Relaxed structures from a DFT study of interstitial Ta in PbSe (Fm-3m)

They can include metastable forms and reference structures, such as a clean host or a free molecule. Learned potentials proposed many of the starting structures, and made any amorphous part.

A periodic cell (Pb27Se27Ta, charge +3), relaxed in r2SCAN+rVV10 with forces of up to 0.14 eV/Å left:
55
Lattice="9.2109 0 -9.2109 0 9.2109 -9.2109 9.2109 9.2109 0" pbc="T T T"
Pb 15.378 15.326 -18.363
Se 9.212 9.185 -15.356
Pb 15.351 18.341 -15.355
Se 12.359 12.432 -15.284
Se 15.238 15.068 -15.218
Ta 13.584 13.815 -13.62
Se 15.279 12.442 -12.38
Pb 9.232 3.064 -12.251
Se 9.258 6.15 -12.296
Se 12.339 9.079 -12.322
Pb 9.213 9.229 -12.292
Se 6.155 9.304 -12.295
Se 9.128 12.32 -12.305
Se 12.273 15.337 -12.267
Pb 6.42 6.461 -11.977
Pb 11.951 11.904 -11.959
Se 12.311 6.143 -9.254
Se 6.135 12.25 -9.282
Se 9.221 3.095 -9.228
Pb 9.199 6.162 -9.194
Se 3.089 9.218 -9.224
Pb 6.139 9.19 -9.186
Se 9.212 9.229 -9.211
Pb 12.288 9.222 -9.222
Se 15.357 9.198 -9.211
Pb 9.215 12.294 -9.211
Se 9.236 15.351 -9.231
Pb 6.173 3.017 -9.133
Pb 3.067 6.138 -9.11
Se 6.137 6.106 -9.124
Se 12.305 12.312 -9.143
Pb 11.977 6.458 -6.418
Pb 6.428 12.013 -6.396
Se 6.177 2.907 -6.174
Pb 9.127 3.01 -6.172
Pb 3.035 9.121 -6.157
Se 12.302 9.293 -6.16
Pb 9.154 15.321 -6.165
Pb 3.083 3.083 -6.139
Pb 6.106 6.079 -6.1
Se 9.128 6.096 -6.128
Se 2.993 6.17 -6.142
Se 6.139 9.073 -6.138
Pb 9.186 9.18 -6.144
Se 9.309 12.231 -6.15
Pb 3.037 0.076 -3.053
Se 3.043 3.019 -3.051
Pb 6.138 3.088 -3.069
Pb 3.06 6.115 -3.062
Pb 9.11 6.141 -3.073
Se 9.23 9.221 -3.091
Se 6.142 6.187 -2.984
Pb 6.154 9.141 -3.044
Pb 3.038 3.055 -0.048
Pb 9.222 9.21 -0.021

A periodic cell (Pb27Se27Ta, charge +3, atomic moments summing to 1.1 μB), relaxed in r2SCAN+rVV10 with forces of up to 0.11 eV/Å left:
55
Lattice="9.2109 0 -9.2109 0 9.2109 -9.2109 9.2109 9.2109 0" pbc="T T T"
Pb 12.247 9.217 -15.367
Se 9.2 9.185 -15.341
Se 15.292 15.156 -15.287
Pb 15.338 18.367 -15.346
Se 12.398 12.416 -15.248
Ta 13.696 14.031 -13.671
Se 15.265 12.41 -12.397
Se 9.277 6.124 -12.303
Se 12.291 9.09 -12.286
Pb 9.201 9.213 -12.279
Pb 15.362 9.222 -12.26
Se 6.135 9.272 -12.281
Se 9.171 12.281 -12.281
Pb 9.224 3.054 -12.247
Se 12.252 15.358 -12.246
Pb 12.038 11.947 -12.05
Pb 6.451 6.396 -11.947
Se 12.306 6.124 -9.278
Se 6.129 12.251 -9.273
Pb 6.161 3.016 -9.161
Pb 12.245 3.05 -9.22
Se 9.212 3.071 -9.209
Pb 9.2 6.151 -9.199
Se 3.079 9.202 -9.212
Pb 6.132 9.197 -9.192
Se 9.209 9.195 -9.207
Pb 12.278 9.209 -9.205
Se 15.35 9.187 -9.204
Pb 9.206 12.268 -9.206
Se 12.283 12.279 -9.177
Pb 6.155 15.337 -9.232
Se 9.219 15.324 -9.215
Pb 9.212 18.411 -9.213
Pb 3.064 6.149 -9.1
Se 6.12 6.103 -9.119
Pb 11.949 6.372 -6.449
Pb 6.377 11.989 -6.377
Se 6.163 2.937 -6.162
Pb 9.156 3.012 -6.159
Pb 6.103 6.063 -6.109
Se 9.115 6.102 -6.12
Se 3.031 6.181 -6.13
Se 6.127 9.064 -6.127
Pb 9.188 9.192 -6.138
Se 12.281 9.26 -6.139
Se 9.276 12.248 -6.132
Pb 12.274 12.28 -6.141
Pb 9.227 15.335 -6.146
Pb 3.045 0.062 -3.057
Se 3.053 3.023 -3.052
Pb 6.135 3.081 -3.066
Pb 3.073 6.09 -3.077
Pb 9.103 6.146 -3.066
Se 9.211 9.204 -3.075
Se 6.125 6.185 -3.033

A periodic cell (Pb27Se27Ta, charge +5), relaxed in r2SCAN+rVV10 with forces of up to 0.17 eV/Å left:
55
Lattice="9.2109 0 -9.2109 0 9.2109 -9.2109 9.2109 9.2109 0" pbc="T T T"
Se 9.203 9.198 -15.352
Se 12.395 12.455 -15.267
Se 15.235 15.226 -15.238
Ta 13.828 13.8 -13.826
Se 15.263 12.454 -12.382
Se 12.419 15.229 -12.414
Se 9.298 6.115 -12.309
Se 12.314 9.109 -12.312
Pb 9.242 9.196 -12.283
Se 6.163 9.301 -12.282
Pb 6.166 12.273 -12.273
Se 9.184 12.288 -12.295
Pb 6.486 6.47 -11.966
Pb 11.987 11.921 -11.999
Se 12.312 6.111 -9.293
Se 6.145 12.288 -9.253
Se 9.221 3.066 -9.223
Pb 3.06 6.145 -9.18
Pb 9.229 6.144 -9.221
Se 3.094 9.196 -9.245
Pb 6.162 9.197 -9.205
Se 9.224 9.181 -9.226
Pb 12.286 9.189 -9.239
Se 15.35 9.2 -9.204
Pb 9.218 12.264 -9.221
Se 12.297 12.28 -9.19
Se 9.225 15.317 -9.223
Pb 9.221 18.407 -9.219
Pb 6.18 3.024 -9.135
Se 6.138 6.114 -9.149
Pb 11.964 6.468 -6.486
Pb 6.45 11.922 -6.451
Pb 6.16 0.021 -6.159
Pb 9.13 3.022 -6.18
Pb 0.055 6.15 -6.173
Pb 6.153 6.107 -6.15
Se 3.046 6.179 -6.189
Pb 3.044 9.135 -6.185
Pb 9.209 9.195 -6.158
Se 12.282 9.293 -6.167
Pb 12.267 12.261 -6.171
Se 6.148 3.017 -6.149
Se 9.15 6.115 -6.135
Se 6.133 9.105 -6.13
Se 9.252 12.286 -6.146
Pb 3.077 0.023 -3.082
Pb 0.096 3.027 -3.054
Se 3.078 3.016 -3.083
Pb 3.087 6.108 -3.083
Pb 9.177 6.149 -3.059
Se 9.24 9.199 -3.094
Se 6.194 6.187 -3.047
Pb 6.183 9.14 -3.046
Pb 3.047 3.026 -0.105
Pb 6.173 6.152 -0.057

A periodic cell (Pb27Se27Ta, charge +2, atomic moments summing to 0.7 μB), relaxed in r2SCAN+rVV10 with forces of up to 0.19 eV/Å left:
55
Lattice="9.2109 0 -9.2109 0 9.2109 -9.2109 9.2109 9.2109 0" pbc="T T T"
Pb 12.276 12.275 -18.406
Pb 15.378 15.317 -18.343
Se 9.212 9.182 -15.353
Pb 18.336 15.314 -15.368
Pb 15.349 18.321 -15.364
Se 12.395 12.412 -15.296
Se 15.236 15.077 -15.232
Ta 13.523 13.857 -13.493
Se 15.31 12.402 -12.408
Se 9.269 6.15 -12.312
Se 12.346 9.119 -12.327
Pb 9.214 9.211 -12.29
Se 6.165 9.306 -12.312
Se 9.114 12.317 -12.305
Pb 18.419 12.274 -12.274
Se 12.227 15.446 -12.225
Pb 6.402 6.42 -12.014
Pb 11.93 11.92 -11.952
Se 12.321 6.148 -9.276
Se 6.15 12.237 -9.31
Pb 6.181 3.016 -9.158
Se 9.229 3.076 -9.229
Pb 9.208 6.144 -9.202
Se 3.095 9.213 -9.229
Pb 6.146 9.171 -9.189
Se 9.218 9.215 -9.214
Pb 12.288 9.204 -9.218
Se 15.363 9.191 -9.217
Pb 9.219 12.278 -9.212
Se 9.247 15.332 -9.238
Pb 9.223 18.412 -9.226
Pb 3.077 6.136 -9.093
Se 6.145 6.097 -9.123
Se 12.303 12.3 -9.134
Pb 12.019 6.381 -6.402
Pb 6.368 12.07 -6.363
Se 6.199 2.882 -6.201
Pb 9.161 3.015 -6.181
Pb 3.041 9.164 -6.155
Pb 9.185 9.166 -6.157
Se 12.312 9.282 -6.158
Se 9.313 12.231 -6.157
Pb 3.084 3.09 -6.121
Pb 6.096 6.055 -6.099
Se 9.117 6.094 -6.136
Se 2.967 6.191 -6.136
Se 6.141 9.06 -6.141
Pb 3.038 0.123 -3.058
Se 3.056 3.078 -3.063
Pb 6.111 3.106 -3.085
Pb 3.078 6.11 -3.08
Pb 9.09 6.133 -3.077
Pb 6.147 9.161 -3.053
Se 9.236 9.217 -3.094
Se 6.133 6.201 -2.97

A periodic cell (Pb27Se27Ta, charge +4, atomic moments summing to 0.5 μB), relaxed in r2SCAN+rVV10 with forces of up to 0.20 eV/Å left:
55
Lattice="9.2109 0 -9.2109 0 9.2109 -9.2109 9.2109 9.2109 0" pbc="T T T"
Se 9.207 9.205 -15.36
Pb 15.36 18.419 -15.36
Se 12.38 12.467 -15.271
Se 15.278 15.23 -15.27
Ta 13.84 13.837 -13.824
Se 15.275 12.456 -12.378
Se 12.391 15.226 -12.381
Se 9.313 6.114 -12.312
Se 12.311 9.118 -12.312
Pb 9.235 9.188 -12.29
Se 6.153 9.316 -12.284
Pb 6.165 12.281 -12.275
Se 9.181 12.265 -12.299
Pb 9.206 15.346 -12.274
Pb 6.473 6.468 -11.976
Pb 11.998 11.946 -12
Se 12.308 6.109 -9.301
Se 6.146 12.265 -9.258
Se 9.219 3.069 -9.222
Pb 9.223 6.156 -9.225
Se 3.087 9.203 -9.24
Pb 6.15 9.186 -9.206
Se 9.219 9.213 -9.221
Pb 12.288 9.189 -9.242
Se 15.357 9.209 -9.205
Pb 9.225 12.28 -9.222
Se 12.296 12.262 -9.184
Pb 6.171 15.342 -9.247
Se 9.222 15.325 -9.22
Pb 12.275 15.344 -9.2
Pb 9.226 18.395 -9.226
Pb 6.182 3.035 -9.149
Se 6.135 6.112 -9.137
Pb 11.979 6.463 -6.466
Pb 6.44 11.938 -6.442
Se 6.151 2.99 -6.152
Pb 9.145 3.028 -6.18
Se 3.024 6.182 -6.207
Pb 3.046 9.138 -6.191
Pb 9.199 9.187 -6.152
Se 12.282 9.308 -6.162
Se 9.259 12.263 -6.152
Pb 12.275 12.278 -6.169
Pb 9.245 15.343 -6.168
Pb 6.132 6.113 -6.135
Se 9.143 6.112 -6.14
Se 6.134 9.116 -6.136
Se 3.079 2.987 -3.084
Pb 3.104 6.108 -3.101
Pb 6.187 9.143 -3.053
Se 9.238 9.211 -3.088
Pb 12.289 9.206 -3.083
Pb 0.083 3.032 -3.049
Se 6.211 6.19 -3.027
Pb 3.047 3.023 -0.09

A periodic cell (Pb27Se27Ta, charge +3, atomic moments summing to 1.1 μB), relaxed in r2SCAN+rVV10 with forces of up to 0.12 eV/Å left:
55
Lattice="9.2109 0 -9.2109 0 9.2109 -9.2109 9.2109 9.2109 0" pbc="T T T"
Pb 18.364 18.37 -18.363
Se 9.215 9.112 -15.351
Pb 6.216 9.133 -15.341
Pb 12.246 9.168 -15.337
Pb 9.185 12.201 -15.314
Se 12.265 12.228 -15.337
Pb 12.256 15.195 -15.343
Se 15.329 15.279 -15.309
Se 12.307 9.093 -12.267
Se 6.23 9.183 -12.268
Pb 9.237 9.212 -12.273
Pb 12.261 12.215 -12.267
Se 15.27 12.239 -12.255
Se 12.265 15.231 -12.258
Pb 15.336 15.294 -12.261
Se 9.204 6.218 -12.245
Pb 6.167 12.27 -12.241
Se 9.171 12.342 -12.202
Pb 9.194 15.336 -12.248
Pb 8.96 3.297 -12.005
Pb 3.372 8.919 -11.957
Pb 12.24 9.119 -9.308
Se 9.19 9.17 -9.252
Se 6.11 6.081 -9.18
Pb 9.175 6.079 -9.198
Se 12.248 6.063 -9.177
Pb 6.107 9.124 -9.203
Se 15.306 9.163 -9.175
Pb 3.041 12.207 -9.195
Se 6.099 12.206 -9.181
Se 12.256 12.202 -9.222
Pb 15.318 12.218 -9.197
Pb 9.152 12.263 -9.212
Pb 6.097 15.287 -9.194
Se 9.181 15.303 -9.16
Pb 12.234 15.279 -9.217
Se 9.185 3.023 -9.088
Se 3.011 9.146 -9.105
Pb 3.289 3.315 -6.357
Pb 8.876 8.864 -6.434
Se 6.156 2.99 -6.103
Se 9.183 6.02 -6.089
Pb 6.106 6.061 -6.125
Se 3.036 6.161 -6.106
Se 6.073 9.149 -6.082
Se 12.288 9.113 -6.144
Pb 6.085 12.213 -6.149
Pb 9.167 15.278 -6.113
Se 9.268 12.111 -5.957
Ta 10.823 10.468 -4.764
Se 2.916 2.834 -3.161
Pb 3.065 6.062 -3.051
Pb 6.104 9.15 -3.056
Se 9.29 9.363 -3.068
Se 6.135 6.099 -3.041

A periodic cell (Pb64Se64Ta, charge +3, atomic moments summing to 1.3 μB), relaxed in r2SCAN+rVV10:
129
Lattice="-12.2813 0 12.2813 0 12.2813 12.2813 -12.2813 12.2813 0" pbc="T T T"
Pb -6.147 6.148 0.034
Pb -9.205 9.22 0.059
Pb -3.075 0.004 3.074
Pb -6.127 3.062 3.074
Se -3.071 3.072 3.072
Pb -9.209 6.148 3.122
Se -6.135 6.139 3.056
Pb -3.063 6.124 3.067
Pb -12.301 9.235 3.068
Se -9.217 9.219 3.095
Pb -6.144 9.211 3.14
Se -12.285 12.287 3.073
Pb -9.232 12.301 3.073
Pb -9.222 3.124 6.146
Se -6.143 3.058 6.143
Pb -3.071 3.063 6.127
Pb -12.248 6.146 6.147
Pb -6.126 6.111 6.129
Se -3.048 6.141 6.139
Pb -0.027 6.146 6.148
Pb -9.245 9.24 6.124
Pb -3.138 9.213 6.147
Pb -12.299 12.297 6.125
Se -9.217 12.297 6.149
Se -12.272 15.372 6.149
Pb -6.152 0.03 6.155
Se -9.189 6.157 6.157
Pb -15.331 9.207 6.158
Se -12.303 9.216 6.151
Se -6.168 9.188 6.167
Pb -6.147 12.238 6.15
Se -15.372 12.267 6.15
Pb -9.21 15.331 6.156
Pb -9.214 0.066 9.216
Pb -12.298 3.077 9.229
Se -9.223 3.098 9.224
Pb -6.145 3.125 9.222
Pb -9.234 6.128 9.237
Pb -3.122 6.15 9.211
Pb -15.324 6.152 9.206
Se -12.298 6.153 9.221
Se -6.155 6.153 9.194
Se -15.315 9.237 9.238
Pb -12.23 9.222 9.221
Se -9.209 9.215 9.212
Pb -6.123 9.239 9.249
Se -3.092 9.219 9.219
Pb -0.058 9.222 9.21
Pb -9.219 12.238 9.221
Se -18.411 12.317 9.234
Pb -15.305 12.348 9.217
Se -12.276 12.28 9.209
Se -6.147 12.293 9.221
Pb -3.073 12.301 9.232
Pb -12.343 15.311 9.214
Se -9.24 15.322 9.239
Pb -6.156 15.325 9.214
Se -15.372 15.372 9.21
Se -12.327 18.417 9.237
Pb -18.14 9.472 9.494
Pb -9.477 18.156 9.47
Pb -9.218 9.222 12.236
Pb -12.285 0.012 12.285
Pb -15.352 3.08 12.287
Se -12.285 3.081 12.285
Pb -9.228 3.077 12.3
Pb -12.293 6.133 12.296
Pb -6.146 6.148 12.25
Se -15.372 6.152 12.266
Se -9.218 6.154 12.302
Se -18.408 9.231 12.335
Pb -15.301 9.22 12.348
Se -12.275 9.215 12.278
Se -6.149 9.217 12.303
Se -21.491 12.278 12.275
Pb -18.423 12.341 12.345
Se -15.354 12.289 12.286
Pb -12.294 12.303 12.295
Se -9.208 12.281 12.279
Pb -6.126 12.295 12.302
Se -3.073 12.287 12.286
Pb -9.213 15.312 12.343
Se -18.43 15.368 12.275
Pb -15.344 15.354 12.297
Se -12.284 15.361 12.284
Se -6.148 15.372 12.273
Se -15.37 18.436 12.268
Pb -12.336 18.431 12.338
Se -9.235 18.418 12.324
Pb -15.346 21.515 12.304
Se -12.269 21.499 12.271
Pb -9.202 6.152 15.333
Pb -12.345 9.22 15.306
Se -9.235 9.234 15.318
Pb -6.158 9.205 15.336
Pb -15.348 12.297 15.349
Pb -9.216 12.344 15.309
Pb -18.423 15.304 15.313
Pb -12.296 15.353 15.344
Se -18.401 18.406 15.294
Pb -15.304 18.424 15.308
Pb -12.286 3.079 15.352
Se -12.263 6.152 15.374
Se -15.371 9.207 15.372
Se -18.432 12.268 15.37
Se -12.285 12.289 15.355
Se -6.149 12.265 15.375
Se -21.489 15.375 15.377
Se -15.354 15.354 15.355
Se -9.209 15.37 15.372
Se -12.265 18.436 15.371
Se -15.375 21.49 15.377
Pb -9.493 9.466 18.152
Pb -18.182 18.161 18.179
Se -12.339 9.229 18.412
Se -15.367 12.27 18.433
Pb -12.341 12.339 18.423
Se -9.229 12.319 18.415
Se -18.411 15.288 18.411
Pb -15.312 15.307 18.424
Se -12.276 15.366 18.43
Se -15.292 18.409 18.405
Se -21.391 18.485 18.496
Se -18.487 21.434 18.483
Ta -20.01 20.059 20.042
Se -18.487 18.473 21.409
Se -12.273 12.279 21.491
Se -15.377 15.376 21.491
Se -21.498 21.504 21.502

A periodic cell (Pb64Se64Ta, charge +2, atomic moments summing to 0.7 μB), relaxed in r2SCAN+rVV10 with forces of up to 0.15 eV/Å left:
129
Lattice="-12.2813 0 12.2813 0 12.2813 12.2813 -12.2813 12.2813 0" pbc="T T T"
Pb -6.153 6.138 0.044
Pb -9.202 9.2 0.181
Se -3.063 3.041 3.065
Pb -9.209 6.12 3.144
Se -6.126 6.118 3.053
Pb -3.06 6.099 3.058
Se -9.221 9.21 3.133
Pb -6.137 9.197 3.115
Se -12.286 12.267 3.068
Pb -9.236 12.292 3.07
Pb -12.278 15.334 3.074
Se -6.132 3.015 6.132
Pb -9.22 3.113 6.134
Pb -6.143 6.118 6.142
Se -3.051 6.112 6.124
Se -12.313 9.196 6.15
Pb -3.12 9.197 6.134
Se -15.366 12.243 6.144
Pb -6.148 12.228 6.144
Pb -12.305 12.27 6.13
Se -9.219 12.262 6.128
Pb -15.338 15.318 6.123
Pb -12.25 6.142 6.153
Se -9.182 6.14 6.198
Pb -0.044 6.138 6.154
Pb -9.242 9.2 6.166
Se -6.166 9.165 6.161
Pb -9.191 15.268 6.155
Se -12.262 15.351 6.152
Se -9.142 15.121 9.139
Pb -9.22 0.143 9.218
Se -9.201 3.072 9.196
Pb -6.137 3.111 9.217
Se -12.317 6.143 9.208
Pb -9.244 6.133 9.24
Se -6.199 6.138 9.181
Pb -3.144 6.12 9.209
Se -9.213 9.128 9.213
Se -15.296 9.194 9.206
Pb -12.254 9.195 9.215
Pb -6.171 9.2 9.237
Se -3.136 9.208 9.22
Pb -0.184 9.203 9.2
Pb -9.212 12.196 9.21
Se -18.436 12.343 9.21
Pb -15.303 12.322 9.217
Se -12.286 12.289 9.206
Se -6.133 12.261 9.215
Pb -3.071 12.293 9.234
Se -15.327 15.342 9.204
Pb -12.306 15.304 9.215
Pb -6.155 15.264 9.187
Se -12.453 18.481 9.19
Pb -18.17 9.475 9.406
Pb -9.625 17.981 9.621
Pb -6.154 6.141 12.248
Se -12.29 3.058 12.287
Se -15.353 6.128 12.256
Pb -12.297 6.114 12.298
Se -9.208 6.144 12.316
Se -18.433 9.205 12.333
Pb -15.322 9.191 12.325
Se -12.287 9.2 12.283
Pb -9.217 9.196 12.253
Se -6.155 9.193 12.31
Se -21.49 12.286 12.28
Pb -18.431 12.319 12.329
Se -15.355 12.267 12.282
Pb -12.3 12.283 12.296
Se -9.209 12.286 12.282
Pb -6.13 12.265 12.303
Se -3.07 12.267 12.284
Pb -21.51 15.341 12.312
Se -18.427 15.349 12.272
Pb -15.348 15.327 12.295
Se -12.285 15.344 12.282
Pb -9.217 15.303 12.303
Se -6.155 15.349 12.256
Pb -3.074 15.334 12.279
Se -15.357 18.413 12.265
Pb -12.342 18.42 12.339
Pb -15.363 21.491 12.315
Se -12.287 21.475 12.283
Pb -12.286 24.546 12.283
Se -9.193 18.48 12.451
Pb -12.329 9.191 15.319
Se -9.21 9.194 15.297
Pb -15.345 12.272 15.344
Pb -9.217 12.321 15.302
Se -21.481 15.343 15.339
Pb -18.42 15.292 15.316
Se -15.353 15.325 15.349
Pb -12.299 15.326 15.345
Se -9.209 15.343 15.324
Pb -6.123 15.321 15.337
Pb -21.466 18.417 15.327
Se -18.39 18.383 15.263
Pb -15.3 18.388 15.3
Se -12.26 6.13 15.352
Se -15.358 9.182 15.355
Se -18.429 12.25 15.357
Se -6.146 12.243 15.363
Se -12.283 12.266 15.353
Se -12.266 18.412 15.355
Pb -18.427 21.448 15.39
Se -15.359 21.458 15.359
Pb -12.315 21.49 15.36
Pb -15.354 24.541 15.351
Pb -9.41 9.478 18.17
Pb -18.205 18.226 18.2
Se -12.336 9.205 18.429
Se -15.36 12.25 18.426
Pb -12.332 12.319 18.43
Se -9.213 12.344 18.431
Se -18.407 15.259 18.401
Pb -15.32 15.295 18.419
Se -12.272 15.349 18.423
Se -15.264 18.385 18.388
Pb -15.392 21.45 18.424
Pb -18.427 24.556 18.424
Se -21.391 18.477 18.521
Se -18.55 21.294 18.548
Ta -20.344 19.936 20.347
Se -18.522 18.473 21.394
Se -12.282 12.287 21.488
Se -15.341 15.344 21.483
Pb -12.314 15.342 21.508
Pb -15.328 18.419 21.463
Se -21.624 21.513 21.621

A periodic cell (Pb64Se64Ta, charge +4, atomic moments summing to 0.7 μB), relaxed in r2SCAN+rVV10:
129
Lattice="-12.2813 0 12.2813 0 12.2813 12.2813 -12.2813 12.2813 0" pbc="T T T"
Pb -6.15 6.134 0.076
Pb -9.192 9.221 0.059
Se -9.212 9.221 3.05
Pb -3.069 0.008 3.07
Se -3.073 3.076 3.073
Pb -9.216 6.139 3.114
Se -6.133 6.14 3.062
Pb -6.132 9.217 3.134
Se -12.282 12.287 3.067
Pb -6.145 0.095 6.141
Pb -9.228 3.125 6.123
Se -6.14 3.077 6.14
Pb -12.235 6.139 6.135
Pb -6.127 6.135 6.13
Se -3.058 6.142 6.137
Se -12.3 9.219 6.139
Pb -9.238 9.224 6.112
Pb -3.132 9.218 6.134
Pb -6.133 12.228 6.135
Se -15.372 12.272 6.15
Pb -12.304 12.297 6.116
Se -9.216 12.294 6.133
Pb -15.336 15.343 6.126
Pb -9.216 15.269 6.132
Se -12.267 15.371 6.143
Pb -0.065 6.136 6.15
Se -9.191 6.163 6.158
Pb -15.292 9.22 6.156
Se -6.176 9.198 6.173
Pb -9.205 0.093 9.208
Se -9.21 3.076 9.211
Pb -6.123 3.124 9.227
Pb -15.279 6.136 9.203
Se -12.29 6.142 9.216
Pb -9.22 6.135 9.223
Pb -3.112 6.141 9.217
Se -6.158 6.16 9.197
Se -15.272 9.231 9.23
Pb -12.216 9.218 9.218
Se -9.174 9.198 9.177
Pb -6.111 9.222 9.239
Se -3.048 9.22 9.213
Pb -0.054 9.22 9.195
Pb -9.217 12.229 9.217
Se -18.406 12.346 9.225
Pb -15.289 12.345 9.219
Se -12.264 12.271 9.202
Se -6.133 12.291 9.218
Pb -12.332 15.295 9.212
Se -9.219 15.295 9.218
Pb -6.133 15.264 9.22
Se -15.361 15.372 9.208
Se -12.347 18.413 9.235
Pb -18.112 9.509 9.519
Pb -9.508 18.129 9.502
Pb -6.133 6.141 12.238
Pb -9.216 9.218 12.219
Pb -12.281 0.008 12.281
Pb -15.342 3.077 12.29
Se -12.277 3.076 12.278
Pb -12.294 6.127 12.296
Se -9.214 6.14 12.292
Se -15.372 6.151 12.262
Pb -15.287 9.218 12.343
Se -12.262 9.212 12.264
Se -6.136 9.221 12.299
Se -21.482 12.271 12.26
Pb -18.412 12.345 12.343
Se -15.35 12.287 12.282
Pb -12.292 12.302 12.292
Se -9.201 12.271 12.265
Pb -6.116 12.297 12.304
Se -3.068 12.286 12.284
Pb -21.506 15.343 12.295
Pb -15.334 15.345 12.298
Pb -9.212 15.296 12.332
Se -18.424 15.374 12.271
Se -12.276 15.359 12.277
Se -6.142 15.372 12.268
Se -15.369 18.433 12.264
Pb -12.34 18.429 12.341
Se -9.233 18.414 12.344
Pb -15.324 21.517 12.304
Se -12.255 21.494 12.259
Se -18.4 9.231 12.359
Pb -12.289 3.077 15.343
Pb -15.334 6.127 15.339
Pb -9.198 6.136 15.28
Pb -12.341 9.218 15.29
Se -9.229 9.229 15.274
Pb -6.157 9.223 15.29
Pb -21.516 12.298 15.327
Pb -15.34 12.302 15.34
Pb -9.22 12.344 15.29
Pb -18.42 15.295 15.3
Pb -12.298 15.345 15.334
Pb -6.125 15.343 15.338
Se -18.396 18.413 15.29
Pb -15.29 18.429 15.292
Pb -12.305 21.518 15.327
Se -12.258 6.152 15.371
Se -15.368 9.212 15.368
Se -18.431 12.27 15.368
Se -12.281 12.287 15.35
Se -6.149 12.271 15.371
Se -21.488 15.373 15.364
Se -15.355 15.359 15.356
Se -9.207 15.373 15.36
Se -12.261 18.434 15.37
Se -15.375 21.494 15.374
Pb -9.52 9.509 18.117
Pb -18.125 18.127 18.127
Se -12.362 9.23 18.403
Se -15.367 12.271 18.431
Pb -12.342 12.345 18.412
Se -9.224 12.35 18.408
Se -18.413 15.296 18.413
Pb -15.298 15.294 18.421
Se -12.271 15.372 18.424
Se -15.286 18.414 18.398
Se -21.389 18.504 18.514
Se -18.525 21.433 18.513
Ta -19.944 19.962 19.959
Se -18.521 18.499 21.407
Se -21.385 21.43 21.394
Pb -15.326 12.297 21.516
Se -12.26 12.272 21.482
Pb -12.293 15.343 21.507
Se -15.364 15.371 21.49

A periodic cell (Pb64Se64Ta, charge +5), relaxed in r2SCAN+rVV10 with forces of up to 0.11 eV/Å left:
129
Lattice="-12.2813 0 12.2813 0 12.2813 12.2813 -12.2813 12.2813 0" pbc="T T T"
Pb -0.002 0.005 0.003
Pb -3.059 3.064 0.013
Pb -6.135 6.138 0.125
Pb -9.209 9.213 0.116
Pb -3.067 0.007 3.068
Se -3.072 3.071 3.074
Pb -0.01 3.065 3.061
Pb -9.229 6.13 3.121
Se -6.134 6.137 3.063
Se -9.22 9.219 3.051
Pb -6.132 9.227 3.126
Se -12.284 12.283 3.068
Pb -6.143 0.122 6.144
Pb -9.226 3.123 6.125
Se -6.138 3.06 6.139
Pb -12.231 6.131 6.124
Pb -6.132 6.126 6.134
Se -3.061 6.137 6.136
Pb -0.124 6.139 6.136
Pb -15.237 9.213 6.143
Se -12.302 9.219 6.132
Pb -9.232 9.227 6.119
Pb -3.125 9.226 6.132
Pb -6.132 12.23 6.132
Se -15.375 12.262 6.149
Pb -12.303 12.299 6.116
Se -9.218 12.298 6.132
Pb -9.215 15.233 6.138
Pb -15.336 15.332 6.12
Se -12.264 15.374 6.145
Se -9.185 6.169 6.167
Se -6.171 9.189 6.172
Pb -9.207 0.122 9.208
Se -9.214 3.06 9.214
Pb -6.125 3.124 9.228
Pb -15.229 6.14 9.218
Se -12.29 6.136 9.218
Pb -9.218 6.127 9.22
Pb -3.121 6.13 9.229
Se -6.167 6.169 9.186
Se -15.268 9.225 9.23
Pb -12.226 9.227 9.22
Se -9.18 9.189 9.181
Pb -6.12 9.225 9.232
Se -3.051 9.219 9.221
Pb -0.116 9.213 9.21
Pb -9.22 12.231 9.219
Pb -15.283 12.345 9.218
Se -12.264 12.27 9.204
Se -6.132 12.297 9.22
Se -18.406 12.361 9.227
Pb -6.137 15.233 9.217
Pb -12.34 15.288 9.213
Se -9.221 15.275 9.223
Se -15.362 15.367 9.208
Se -12.358 18.41 9.222
Pb -18.088 9.54 9.544
Pb -9.537 18.092 9.538
Pb -6.124 6.13 12.231
Pb -9.22 9.226 12.227
Se -12.279 3.07 12.28
Se -15.373 6.149 12.261
Pb -12.299 6.117 12.302
Se -9.217 6.136 12.292
Pb -15.283 9.217 12.349
Se -12.264 9.206 12.265
Se -6.131 9.219 12.302
Se -21.485 12.262 12.258
Pb -18.415 12.345 12.35
Se -15.35 12.281 12.283
Pb -12.293 12.299 12.293
Se -9.203 12.269 12.265
Pb -6.114 12.298 12.305
Se -3.067 12.282 12.285
Pb -21.512 15.332 12.297
Pb -15.333 15.34 12.301
Pb -9.212 15.288 12.341
Se -18.425 15.367 12.271
Se -12.277 15.355 12.278
Se -6.143 15.374 12.264
Se -15.363 18.43 12.271
Pb -12.341 18.419 12.342
Pb -15.331 21.515 12.302
Se -12.26 21.488 12.261
Se -18.403 9.225 12.365
Se -9.22 18.41 12.358
Pb -9.217 6.14 15.229
Pb -6.142 9.213 15.237
Pb -15.332 6.116 15.335
Pb -12.348 9.217 15.284
Se -9.229 9.226 15.269
Pb -21.517 12.298 15.329
Pb -15.339 12.3 15.34
Pb -9.217 12.345 15.283
Pb -18.42 15.288 15.293
Pb -12.3 15.34 15.334
Pb -6.118 15.331 15.337
Se -18.412 18.41 15.276
Pb -15.292 18.42 15.293
Pb -12.301 21.515 15.331
Se -12.259 6.149 15.374
Se -15.368 9.206 15.37
Se -18.428 12.269 15.37
Se -12.282 12.281 15.351
Se -6.148 12.261 15.376
Se -21.489 15.374 15.369
Se -15.356 15.355 15.357
Se -9.207 15.367 15.363
Se -12.27 18.43 15.364
Se -15.372 21.488 15.373
Pb -9.543 9.54 18.089
Pb -18.096 18.093 18.097
Se -12.365 9.226 18.404
Se -15.368 12.27 18.43
Pb -12.349 12.345 18.416
Se -9.227 12.362 18.406
Se -18.41 15.274 18.412
Pb -15.292 15.288 18.421
Se -12.27 15.367 18.427
Se -15.274 18.41 18.413
Se -21.38 18.547 18.535
Se -18.54 21.38 18.54
Ta -19.957 19.96 19.958
Se -18.534 18.546 21.381
Se -21.376 21.381 21.375
Pb -15.328 12.297 21.519
Se -12.257 12.262 21.485
Pb -12.295 15.331 21.515
Se -15.369 15.374 21.49
